Simulation summary

half-Heusler titanium cobalt antimonide [F-43m, cubic] was studied in AM05 (remark: doubtful), where its directionally averaged hole effective mass (harmonic mean) equals 0.764 m0. In the lab, it shows a hole mass of 0.59 m_e (half-Heusler C1b, single crystal, light holes, ARPES).
half-Heusler TiNiGe was studied in DFT-PBEsol, where its directionally averaged hole effective mass (harmonic mean) equals 0.877 m0, its modulus of rigidity (Hill average) equals 90.40 GPa, its Young's modulus E in the Hill approximation equals 228.2 GPa, its elastic stiffness constant C11 equals 263.9 GPa and its elastic stiffness constant C12 equals 108.2 GPa.
Within r2SCAN-L, the sodium aluminum selenide NaAlSe2 [R3m, rhombohedral] is found to have a directionally averaged hole effective mass (harmonic mean) of 0.608 m0.
Within DFT-r2SCAN, Pb3CdSe2Te2 [R3m] is found to have a directionally averaged hole effective mass (harmonic mean) of 0.524 m0.
Within DFT-r2SCAN, RbScC2S4O2 [P-1] (remark: doubtful) is found to have a directionally averaged hole effective mass (harmonic mean) of 1.111 m0.
Within optPBE-vdW, MgCd3SeTe3 [Pmm2, orthorhombic] is found to have a directionally averaged hole effective mass (harmonic mean) of 0.204 m0, a modulus of rigidity (Hill average) of 12.75 GPa, a Young's modulus E in the Hill approximation of 34.31 GPa, a νH of 0.346 and a longitudinal sound velocity vl (polycrystalline) of 3.287 km s⁻¹.
Ba2MgSeO6 [Fm-3m, cubic] was studied in DFT (LDA), where its directionally averaged hole effective mass (harmonic mean) equals 1.246 m0, its modulus of rigidity (Hill average) equals 87.45 GPa, its Young's modulus E in the Hill approximation equals 217.3 GPa, its elastic stiffness constant C11 equals 219.9 GPa and its elastic stiffness constant C12 equals 101.2 GPa.
Cs2AuBr [Fm-3m] was studied in vdW-DF3-opt2, where its directionally averaged hole effective mass (harmonic mean) equals 1.442 m0, its modulus of rigidity (Hill average) equals 10.01 GPa, its Young's modulus E in the Hill approximation equals 24.72 GPa, its elastic stiffness constant C11 equals 28.40 GPa and its elastic stiffness constant C12 equals 9.11 GPa.
Within DFT-r2SCAN, CsSr2F5 [I4/mmm] (remark: doubtful) is found to have a directionally averaged hole effective mass (harmonic mean) of 3.543 m0.
NaZnCdGaO4 [I-4, tetragonal] was studied in DFT-r2SCAN, where its directionally averaged hole effective mass (harmonic mean) equals 0.703 m0, its highest Γ-point phonon frequency of the simulation cell equals 651.2 cm⁻¹ and its formation energy referenced to the I-42m phases of NaCd2GaO4 and NaZn2GaO4 equals -7.396 meV per atom.
Within DFT-r2SCAN, the lithium thallium aluminum chloride LiTl2AlCl6 [Fm-3m, cubic] (remark: doubtful) is found to have a directionally averaged hole effective mass (harmonic mean) of 1.196 m0.
Ag3SiF7 [Cm] was studied in DFT-r2SCAN (remark: doubtful), where its directionally averaged hole effective mass (harmonic mean) equals 3.188 m0.
Mg3CdO2S2 [C2, monoclinic] was studied in r2SCAN+rVV10 (remark: doubtful), where its directionally averaged hole effective mass (harmonic mean) equals 3.245 m0.
In3Al2P3As2 [R3m, rhombohedral] was studied in r2SCAN-L, where its directionally averaged hole effective mass (harmonic mean) equals 0.229 m0.
Ca5Au2O8 [I4/mmm] was studied in AM05, where its directionally averaged hole effective mass (harmonic mean) equals 1.556 m0.
Within DFT-r2SCAN, Sr4Br7Cl [Pm] (remark: doubtful) is found to have a directionally averaged hole effective mass (harmonic mean) of 1.510 m0.
Cs3RbAu2Bi2 [Pm] was studied in PBEsol+D3(BJ) (remark: doubtful: it relaxed to a cell whose proportions differ from the given one's by over 8%), where its directionally averaged hole effective mass (harmonic mean) equals 1.793 m0.
Within rMS-RPBEl, the cesium lithium antimonide CsLi2Sb [Pmmn, orthorhombic] (remark: doubtful: the cell isn't fully relaxed) is found to have a directionally averaged hole effective mass (harmonic mean) of 0.394 m0.
the cesium strontium cadmium sulfide Cs2SrCd2S4 [C2/m, monoclinic] was studied in DFT-r2SCAN, where its directionally averaged hole effective mass (harmonic mean) equals 1.061 m0.
the barium cadmium oxide BaCdO2 [P3121, trigonal] was studied in optPBE-vdW (remark: doubtful), where its directionally averaged hole effective mass (harmonic mean) equals 5.229 m0.
SrCaZr2N4 [P4mm] was studied in DFT-r2SCAN, where its directionally averaged hole effective mass (harmonic mean) equals 0.619 m0.
Within SCAN, the cadmium zinc oxide CdZn3O4 [P-4m2, tetragonal] is found to have a directionally averaged hole effective mass (harmonic mean) of 0.358 m0.
Within DFT-PBEsol, CsRbIn2I6 [Cm] (remark: doubtful) is found to have a directionally averaged hole effective mass (harmonic mean) of 1.286 m0.
Within TM, the rubidium lithium magnesium selenide RbLiMgSe2 [I-4m2, tetragonal] is found to have a directionally averaged hole effective mass (harmonic mean) of 1.076 m0.
Within DFT-r2SCAN, NaHClBr [Cm, monoclinic] is found to have a directionally averaged hole effective mass (harmonic mean) of 1.894 m0.
CaTlSbBr6 [P312, trigonal] was studied in MVS, where its directionally averaged hole effective mass (harmonic mean) equals 1.123 m0.
Within r2SCAN+D3(BJ)-ATM, NaLiCdI4 [P2/m] (remark: doubtful) is found to have a directionally averaged hole effective mass (harmonic mean) of 0.939 m0.
Within DFT-PBEsol, K6B2Sb3As [P1] is found to have a directionally averaged hole effective mass (harmonic mean) of 0.742 m0, a modulus of rigidity (Hill average) of 6.63 GPa, a Young's modulus E in the Hill approximation of 17.42 GPa, a highest Γ-point phonon frequency of the simulation cell of 911.6 cm⁻¹, a νH of 0.313 and a longitudinal sound velocity vl (polycrystalline) of 2.945 km s⁻¹.
the magnesium zinc cadmium telluride MgZn2CdTe4 [Pm, monoclinic] was studied in GLLB-SC, where its directionally averaged hole effective mass (harmonic mean) equals 0.274 m0.
Within DFT-r2SCAN, CaGeF6 [Fm-3m] (remark: doubtful) is found to have a directionally averaged hole effective mass (harmonic mean) of 4.612 m0.
Within OFR2, Sc4InN5 [Immm] is found to have a directionally averaged hole effective mass (harmonic mean) of 0.472 m0.
AlGaSe5 [I-4] was studied in AM05 (remark: doubtful), where its directionally averaged hole effective mass (harmonic mean) equals 0.696 m0.